Calculated properties

SrAgSi (P-6m2, No. 187) / DFT (PBE) / mean atomic volume: 25.4 Å³/atom
CsAgF5 (P4/nmm, No. 129) / DFT (r2SCAN) / mean atomic volume: 18.9 Å³/atom
YNi3B (Pm-3m, No. 221) / DFT (r2SCAN) / mean atomic volume: 12.7 Å³/atom
Li4SnO4 (C2/m, No. 12) / DFT (PBEsol) / mean atomic volume: 10.4 Å³/atom
FeSeS (P213) / DFT (r2SCAN) / mean atomic volume: 14.6 Å³/atom
Cu2Be7Te8 (P-4m2, No. 115) / DFT (r2SCAN) / mean atomic volume: 22.0 Å³/atom
Li2CdSiS4 (I-4, No. 82) / HSEsol / mean atomic volume: 20.4 Å³/atom
AgScSe2 (R-3m, No. 166), spin-restricted / r²SCAN+rVV10 / mean atomic volume: 25.9 Å³/atom
Y2CI2 (P-3m1, No. 164) / r²SCAN+rVV10 / mean atomic volume: 27.0 Å³/atom
CsAuO2 (Pnma) / r²SCAN+rVV10 / mean atomic volume: 24.3 Å³/atom
MgHfO3 (R-3, No. 148) / PBE0 / mean atomic volume: 11.5 Å³/atom
Mn2AsF (P4/mmm, No. 123) / DFT (r2SCAN) / mean atomic volume: 16.0 Å³/atom
LaRuSi3 (I4mm, No. 107) / DFT (PBE) / mean atomic volume: 18.2 Å³/atom
CeOs4B4 (P42/n) / DFT (r2SCAN) / mean atomic volume: 12.7 Å³/atom
LiAlS2 (P4_32_12, No. 96) / DFT (r2SCAN) / mean atomic volume: 20.5 Å³/atom
AgMnRuBr6 (P312, No. 149) / r²SCAN+U+rVV10 / mean atomic volume: 26.7 Å³/atom
Ag5O(SO4)2 (I4mm, No. 107) / DFT (r2SCAN) / mean atomic volume: 14.2 Å³/atom
FeNiSi (Pnma) / DFT (PBE) / mean atomic volume: 11.4 Å³/atom
Mg(ClO4)2 (P2_1/c, No. 14) / r²SCAN+rVV10 / mean atomic volume: 13.0 Å³/atom [expt.: volume = 12.82 Å³/atom (296 K, diffraction)]
SbNH3Cl7 (R3, No. 146) / r²SCAN+D4 / mean atomic volume: 20.5 Å³/atom
ReFeB (Pnma, No. 62) / DFT (r2SCAN) / mean atomic volume: 10.3 Å³/atom
MnCrGeO6 (C2/m, No. 12) / r²SCAN+U / mean atomic volume: 9.3 Å³/atom
W10C9 (R-3m, No. 166) / DFT (r2SCAN) / mean atomic volume: 10.7 Å³/atom
CuMn2O4H (C2/m, No. 12) / DFT (r2SCAN) / mean atomic volume: 10.2 Å³/atom
Tl2InBr3 (Cmcm) / r²SCAN+rVV10 / mean atomic volume: 32.3 Å³/atom
ordered In0.5Al0.5Te (I4/mcm, No. 140) / DFT (r2SCAN) / mean atomic volume: 31.3 Å³/atom
ordered Cs0.5Na0.5MnAs (P4/nmm, No. 129) / DFT (r2SCAN) / mean atomic volume: 25.0 Å³/atom
orthorhombic SiS2 / DFT (r2SCAN) / mean atomic volume: 26.6 Å³/atom [expt.: volume = 24.96 Å³/atom (diffraction)]
K2CaMgBi2 (Pmc2_1, No. 26) / r²SCAN+rVV10 / mean atomic volume: 33.2 Å³/atom
FeSbF8 (Cmme, No. 67) / DFT (PBE) / mean atomic volume: 18.2 Å³/atom
RbPbVO4 (P-1, No. 2), spin-restricted / DFT (r2SCAN) / mean atomic volume: 21.0 Å³/atom
H2Cl2O5 (Cm, No. 8) / r²SCAN+D4 / mean atomic volume: 13.7 Å³/atom